Crystal, Space group, Case, experiment, Method, Result
LiMg6InS8, Fm-3m, -, -, DFT-r2SCAN, density 3.04 g/cm3; ΔE vs. competing phases 15 meV/atom; cohesion energy 3.89 eV atom⁻¹
CsPb, I41/acd, (213) surface, -, r2SCAN+rVV10, specific surface energy 0.35 J/m^2
(0001) PdTi8As4Te8 surface, R3m, -, -, DFT-r2SCAN, meta-GGA (r2SCAN) adsorption energy for *F 0.75 eV
(001) YZrAsS surface, P4/nmm, -, -, DFT-r2SCAN, specific surface energy 0.59 J/m^2
(130) LaY2O4 surface, Cmcm, -, -, DFT-r2SCAN, specific surface energy 0.86 J/m^2
VMoO5, P4/n, -, -, r2SCAN+rVV10, net magnetic moment μ 0.00 μB/atom
(0001) Na4Hf3Be8 surface, R-3m, -, -, r2SCAN+rVV10, specific surface energy 0.25 J/m^2
Na2BiInS4, P2/c, -, -, DFT-HSE06, calculated bandgap 2.52 eV
Li4Mg2SiTe2, P-3m1, -, -, DFT-r2SCAN, r2SCAN electronic dielectric constant 7.07
Zr3Ti3BBi2, P-62m, -, -, DFT-r2SCAN, formation energy -0.48 eV atom⁻¹
Ag2CdSnTe3S, Cm, -, -, DFT-HSE06, calculated bandgap 0.66 eV
ordered Zr0.5Ti0.5O2, P2/c, -, "Zr0.5Ti0.5O2 (alloy, Pbcn): band gap = 3.65 eV (diffuse reflectance at room temperature)", DFT-r2SCAN, calculated bandgap 3.25 eV
FeB2, Pmmn, isolated Cu impurity, -, DFT-r2SCAN, E_sol(Cu) 2.18 eV; heat of solution of copper at its solubility limit 2.18 eV; Cu impurity relaxation volume Ω_rel 2.9 Å3; enthalpy of solution at saturation relative to that from the pure element 0.00 eV
Sr5Mg8Hg4PbAs12, C2/m, -, -, r2SCAN+rVV10, mean atomic volume 24.9 Å³/atom
LiSn4Se8, F-43m, -, -, DFT-r2SCAN, net magnetic moment μ 0.00 μB/atom
Ti2CrOs3, P-3m1, -, -, DFT-r2SCAN, incompressibility 265 GPa
V5O12, C2, -, -, r2SCAN+U, incompressibility 116 GPa
Na2ZnGeO4, I-4, -, Na2ZnGeO4 (Pc): volume = 13.26 Å³/atom (diffraction), DFT-HSE06, mean atomic volume 13.2 Å³/atom
AlVO4, Cmcm, -, -, DFT-HSE06, net magnetic moment μ 0.00 μB/atom
HfTi3Ge4Sb4, Pmma, -, -, DFT-r2SCAN, net magnetic moment μ 0.00 μB/atom
MgAlGeN3, Cc, -, -, DFT-r2SCAN, mean atomic volume 11.3 Å³/atom
BaTiW29Al4Ge2B32, Cmmm, -, -, DFT-r2SCAN, elastic shear modulus 139 GPa; elastic modulus (E) 340 GPa
Y2Sc6Hf3S9, Cm, -, -, DFT-r2SCAN, formation energy -1.77 eV atom⁻¹
CaCdAlSiAs, P3m1, -, -, DFT-r2SCAN, density 4.14 g/cm3; ΔE vs. competing phases 108 meV/atom; cohesion energy 3.36 eV atom⁻¹